Formula & Symmetry & System & Method & Result & measured \\
\hline
rhombohedral SnGe$_{4}$Se$_{5}$ & R3m, rhombohedral & - & PBEsol & volumetric mass density 5.880 g/cm^3; mean nearest-neighbour distance 2.716 Å; unit-cell parameter a 3.970 Å; unit cell dimension c 49.91 Å; mean distance between the Se site and its first-shell neighbors 2.810 Å & - \\
tetragonal PdCo$_{2}$MnNi$_{4}$ & P$\bar{4}$m2, tetragonal & - & PBEsol & volumetric mass density 9.558 g/cm^3; mean nearest-neighbour distance 2.485 Å; unit-cell parameter a 3.546 Å; unit cell dimension c 7.103 Å; average of the 12 shortest interatomic distances from the Pd site 2.528 Å & - \\
GaAl5P6 & Pmm2 & - & PBEsol & volumetric mass density 2.647 g/cm^3; mean nearest-neighbour distance 2.366 Å; unit-cell parameter a 3.868 Å; unit-cell edge length b 11.60 Å; unit cell dimension c 5.459 Å; average of the 4 shortest interatomic distances from the P site 2.367 Å & - \\
wurtzite GaAs & - & - & PBE & volumetric mass density 5.067 g/cm^3; mean nearest-neighbour distance 2.485 Å; unit-cell parameter a 4.050 Å; unit cell dimension c 6.675 Å; d$_{min}$(Ga–any atom) 2.485 Å & a = 3.989, c = 6.564 Å (powder); GaAs (cubic, F-43m): density = 5.32 g/cm³ (298 K) \\
monoclinic Co$_{3}$Cd$_{4}$ & C2/m, monoclinic & - & PBE & volumetric mass density 8.691 g/cm^3; mean nearest-neighbour distance 2.565 Å; unit-cell parameter a 9.889 Å; unit-cell edge length b 4.240 Å; unit cell dimension c 6.416 Å; β (conventional cell) 117.1 degrees & - \\
tetragonal As$_{2}$Te & P4/nmm, tetragonal & - & PBE+D3(BJ) & volumetric mass density 6.282 g/cm^3; mean nearest-neighbour distance 2.611 Å; unit-cell parameter a 3.904 Å; unit cell dimension c 9.624 Å; average of the 4 shortest interatomic distances from the As site 2.729 Å & - \\
pyrite-type PdS2 & Pa-3 & - & PBE & volumetric mass density 5.359 g/cm^3; mean nearest-neighbour distance 2.213 Å; unit-cell parameter a 5.957 Å; average of the 4 shortest interatomic distances from the S site 2.410 Å & PdS2 (phase not stated): density = 4.92 g/cm³ (phase prepared at 63 kbar, 1450 C, pycnometry) \\
Al & Fm-3m & started as R-3m & PBE & volumetric mass density 2.722 g/cm^3; mean nearest-neighbour distance 2.855 Å; unit-cell parameter a 4.038 Å; d$_{min}$(Al–any atom) 2.855 Å & density = 2.7 g/cm³ (cast), a = 4.05 Å \\
monoclinic La$_{3}$LuO$_{6}$ & Cm, monoclinic & - & r²SCAN & volumetric mass density 7.354 g/cm^3; mean nearest-neighbour distance 2.311 Å; unit-cell parameter a 13.65 Å; unit-cell edge length b 3.896 Å; unit cell dimension c 6.609 Å; β (conventional cell) 118.0 degrees & - \\
B2 SiRu & - & +0.8% biaxial strain in the (001) plane & PBEsol & volumetric mass density 8.611 g/cm^3; mean nearest-neighbour distance 2.529 Å; shortest Ru–X distance (X in the first shell) 2.529 Å; distance from ruthenium to the furthest atom in its first coordination sphere 2.529 Å; lattice strain Δd/d$_{0}$ of the (001) planes -0.435 % & unstrained SiRu (β, B2, Pm-3m): density = 8.5 g/cm³ \\
cubic La$_{2}$FeTiO$_{6}$ & Fm$\bar{3}$m, cubic & - & PBEsol & volumetric mass density 6.681 g/cm^3; mean nearest-neighbour distance 2.096 Å; unit-cell parameter a 7.801 Å; average of the 6 shortest interatomic distances from the Fe site 1.977 Å & - \\
PbSrHfZrO6 & F-43m & - & PBEsol & volumetric mass density 7.822 g/cm^3; mean nearest-neighbour distance 2.229 Å; unit-cell parameter a 8.247 Å; average of the 12 shortest interatomic distances from the Pb site 2.916 Å & - \\